Calculated properties

Formula & Symmetry & System & Functional & Remark & Result & lab value \\
\hline
orthorhombic HfTiCSi & Pmn2$_{1}$ & (001)-plane biaxial strain: +1.2% & SCAN & - & mean atomic volume 14.5 Å³ per atom & - \\
HfMoS$_{4}$ & - & isolated sheet, in-plane strain: +1.5%, biaxial & r2SCAN & - & valence band maximum below the vacuum level 6.37 eV & - \\
1T-zirconium diselenide & P-3m1 & at the lattice parameters of SnSe$_{2}$ & PBE+D3(BJ) & - & C$_{33}$ 39.82 GPa; C$_{44}$ 13.62 GPa; Poisson's ratio (Voigt–Reuss–Hill average) 0.183 & - \\
trigonal HfTiS$_{4}$ & P-3m1 & (0001)-plane biaxial strain: +1% & LDA & - & mean atomic volume 19.3 Å³ per atom & - \\
rhombohedral IrAl$_{3}$ & R-3m & ε_[1-100] = -0.8%, uniaxial & r2SCAN & - & unit-cell edge length a 2.862 Å; lattice parameter c 25.23 Å; density ρ 7.567 g/cc; mean distance to the closest neighbouring atom 2.619 Å; min. Al–1NN distance 2.565 Å; longest Al–neighbour distance in the first coordination sphere 2.883 Å & - \\
SnSi5C6 & P31m & - & LDA & doubtful: it includes the strain energy of another functional's geometry & E$_{form}$ -0.07 eV/atom & - \\
RuMoN2 & P-3m1 & - & PET-OMat-S (machine-learned potential) & - & lowest optical-branch frequency at the BZ center (negative for an imaginary mode) -227.2 cm⁻¹ & - \\
tetragonal CoAgCu$_{6}$ & P4/mmm & (001)-plane biaxial strain: -3% & optB88-vdW & - & mean density of states in a window of roughly ±0.2 eV centred on E$_{F}$ 0.489 states/eV per atom; spin polarization ratio near the Fermi energy -52.76 %; maximum local spin moment 1.202 μ_B & - \\
CuAu-ordered InGaP$_{2}$ & - & - & revTPSS & - & mean atomic volume 23.0 Å³ per atom & - \\
monoclinic Pt$_{3}$NiGe$_{2}$Si$_{2}$ & Pm & +1.6% biaxial strain in (010), no Poisson relaxation & PBE & - & mean density of states in a window of roughly ±0.2 eV centred on E$_{F}$ 0.316 states/eV per atom; elastic strain energy 7.520 meV per atom; average in-plane normal stress (+ tensile, − compressive) 4.825 GPa & - \\
Ta2Nb3P5 & R-3m & - & PET-OMAD-S (machine-learned potential) & - & mean atomic volume 16.0 Å³ per atom & - \\
aluminum trichloride & R-3c & - & vdW-DF-cx & - & E$_{form}$ -1.84 eV/atom & AlCl3 (C2/m): formation enthalpy -707.1 kJ/mol (298 K) \\
CaCu5-type LaCo5 & P6/mmm & - & LDA & - & net magnetization 1.17 μB per atom & saturation moment per atom 1.18 μB (CaCu5 type) \\
stishovite (silica) & - & - & MACE-MPA-0 (machine-learned potential) & - & mean atomic volume 8.1 Å³ per atom & volume 7.75 Å³/atom (diffraction) \\
orthorhombic germanium dioxide (GeO$_{2}$) & C222$_{1}$ & - & PET-OMAD-S (machine-learned potential) & - & mean atomic volume 16.3 Å³ per atom & GeO2 (P42/mnm): volume 9.21 Å³/atom (diffraction) \\
orthorhombic titanium monosilicide (TiSi) & Cmmm & - & PBEsol & - & unit-cell edge length a 3.622 Å; b 4.107 Å; lattice parameter c 3.792 Å; density ρ 4.473 g/cc; mean distance to the closest neighbouring atom 2.622 Å; min. Si–1NN distance 2.622 Å & TiSi (FeB type, Pnma): density 4.34 g/cm³ \\